{"formula": "nickel germanide", "sg": "P213, #198", "lab value": "NiGe (Pnma): volume = 13.40 Å³/atom (diffraction)", "xc": "DFT-r2SCAN", "atomic volume [A^3/atom]": 12.7}
{"formula": "ZnF2", "sg": "Pbcn", "lab value": "ZnF2 (P42/mnm): volume = 11.56 Å³/atom (293 K, diffraction)", "xc": "r2SCAN+rVV10", "atomic volume [A^3/atom]": 11.2}
{"formula": "Co2GaF7", "sg": "C2/c, #15", "xc": "r2SCAN+U", "atomic volume [A^3/atom]": 11.5}
{"formula": "Ti2RuO6", "sg": "P21/c", "xc": "r2SCAN+U", "atomic volume [A^3/atom]": 10.5}
{"formula": "BaMgVF6", "sg": "P2/m, #10", "xc": "r2SCAN+U", "atomic volume [A^3/atom]": 13.5}
{"formula": "Cs5Rb19Te12", "sg": "P-62m, #189", "xc": "DFT-PBEsol", "atomic volume [A^3/atom]": 47.8}
{"formula": "Nb2MoO6", "sg": "P21/c, #14", "xc": "DFT-r2SCAN", "atomic volume [A^3/atom]": 11.5}
{"formula": "BaAl2Ge", "sg": "C2/m, #12", "xc": "DFT-r2SCAN", "atomic volume [A^3/atom]": 25.6}
{"formula": "SrCoSc2S6", "sg": "Cm", "xc": "DFT-r2SCAN", "atomic volume [A^3/atom]": 19.7}
{"formula": "anhydrite (calcium sulfate)", "lab value": "volume = 12.71 Å³/atom (diffraction)", "xc": "DFT-r2SCAN", "atomic volume [A^3/atom]": 12.7}
{"formula": "LaBiPdS5", "sg": "P21, #4", "xc": "r2SCAN+rVV10", "atomic volume [A^3/atom]": 21.7}
{"formula": "Bi3O2SeSCl", "sg": "I4mm, #107", "xc": "r2SCAN+rVV10", "atomic volume [A^3/atom]": 21.4}